With DFT (PBEsol), we obtain for BaSr3Zr4O12 [P-42m] (+1% biaxial strain in the (001) plane) an atomic volume of 14.2 A^3/atom.

With optB88-vdW, we obtain for rhombohedral Ta₇Pd₆ [R3̄m] (remark: doubtful: it includes the strain energy of another functional's geometry) a ΔH_f of -0.16 eV/atom.

Calculations on tetragonal HfRh₆Sn [P4/mmm] with PET-OMat-S (machine-learned potential) yield an isotropic shear modulus μ (Hill approximation) of 90.66 GPa, a Hill-averaged Young's modulus of 236.1 GPa, an elastic stiffness constant C11 of 279.3 GPa, an elastic stiffness constant C12 of 154.7 GPa, an elastic stiffness constant C13 of 164.0 GPa and an elastic stiffness constant C33 of 265.8 GPa.

Calculations on PtBiS [P213] with WC yield an atomic volume of 20.9 A^3/atom.

With r2SCAN meta-GGA, we obtain for monoclinic MgMnO₂ [P2₁/m] (+2.25% shear strain between [100] and [010]) a highest spin magnetic moment among all atomic sites of 4.462 Bohr magnetons, an energy relative to the unstrained structure of 1.338 meV atom⁻¹ and a τ_shear of 1.889 GPa.

With r2SCAN meta-GGA, we obtain for Cu3AsS4 [P-43m] (+1% uniaxial strain along [001]) an electronic DOS in a window of about ±0.2 eV centered on the Fermi energy of 0.273 states/eV per atom, an energy relative to the unstrained structure of 0.283 meV atom⁻¹ and a tension-positive uniaxial stress of 0.588 GPa.

With OFR2, we obtain for delta′-Ti₂N (+1.2% uniaxial strain along [001]) an atomic volume of 12.6 A^3/atom. Experiment gives unstrained Ti2N (I41/amd) a volume of 12.58 Å³/atom (diffraction).

Calculations on CrRhNi2 [F222] (-2.4% biaxial strain in the (001) plane) with r2SCAN meta-GGA yield a total magnetic moment per atom of 0.00 Bohr magnetons per atom.

With DFT (PBEsol), we obtain for tetragonal KGaGeO₄ [I4̄] a calculated energy band gap of 3.56 eV.

Calculations on tetragonal NaZnBi [P4/nmm] with DFT (PBEsol) yield an electronic DOS in a window of about ±0.2 eV centered on the Fermi energy of 0.161 states/eV per atom.

With BEEF-vdW, we obtain for hexagonal Ti₄HfSiN₂ [P6̄m2] a ΔH_f of -1.02 eV/atom.

Calculations on tetragonal HfTiN₂O [I4mm] with DFT (PBEsol) yield an isotropic shear modulus μ (Hill approximation) of 42.67 GPa, a Hill-averaged Young's modulus of 118.0 GPa, an elastic stiffness constant C11 of 206.3 GPa, an elastic stiffness constant C12 of 155.8 GPa and an elastic stiffness constant C13 of 129.5 GPa.